Crystal, Symmetry, Theory, Volume [Å3/atom], measured
CaRh2O4, Pnma, DFT (r2SCAN), 10.8, volume = 10.48 Å³/atom (diffraction)
TbNbO4, P2/c, DFT (r2SCAN), 12.3, "TbNbO4 (C2/c): volume = 12.99 Å³/atom (296 K, diffraction)"
AlSiB3N3Te, P-3, DFT (r2SCAN), 16.8, -
Cs2TlSbTe3, P2_13, hybrid DFT (HSE06), 46.2, -
C40 TaGe2, -, DFT (PBEsol), 15.8, volume = 15.79 Å³/atom (diffraction)
Zr2BeGeTe, P-6m2, r2SCAN+rVV10, 18.6, -
Cs3CoO4, P2_13, r2SCAN+U, 22.6, -
Li6MgHf4Ir4Sn5, I-4, DFT (r2SCAN), 16.7, -
CaNb2O6, C2/m, DFT (r2SCAN), 13.8, CaNb2O6 (Pbcn): volume = 12.41 Å³/atom (diffraction)
Cs3WO3N, P2_13, DFT (r2SCAN), 25.0, -
RaBa4Nb2O9, I4mm, DFT (r2SCAN), 17.0, -
Na2InBi, Fm-3m, r2SCAN+rVV10, 26.9, -
AlGe2As, Pmn21, r2SCANh, 22.8, -
Mg2Cu, Fddd, r2SCAN+rVV10, 17.6, volume = 18.22 Å³/atom (diffraction)
Pt3InAs, P-6m2, r2SCAN+rVV10, 17.8, -
In2GaN3, Cmc2_1, r2SCAN+rVV10, 13.9, -
layered trirutile LiNbMoO6, -, r2SCANh, 11.1, -
LiVO3, R-3, r2SCAN+rVV10, 9.5, -
ordered In0.5Al0.5P, Pmn2_1, DFT (r2SCAN), 23.0, -
Pd5TlAs, P4/mmm, r2SCAN+rVV10, 16.4, -
Hg2AsF6, I4/mmm, r2SCAN+rVV10, 17.6, -
RaLa4Si3O13, P6_3, DFT (r2SCAN), 14.7, -
HgS2, C2/c, DFT (r2SCAN), 26.0, -
Nb5GeSb2, I4/mcm, r2SCAN+rVV10, 18.1, -
KVWO6, Cc, DFT (r2SCAN), 14.7, -
Hf6WO6N6, R-3, DFT (r2SCAN), 11.6, -
PdCu4Cd4In, R3m, DFT (r2SCAN), 16.1, -
ordered Hf0.75Zr0.25O2, P-42m, DFT (r2SCAN), 11.2, -
HfTaW2C, P4/mmm, DFT (r2SCAN), 15.4, -
KMn3, P6_3/mmc, DFT (r2SCAN), 28.7, -
Li3CuH4, I-42m, hybrid DFT (HSE06), 9.1, -
TaNbGeSi3, P4mm, DFT (PBEsol), 14.8, -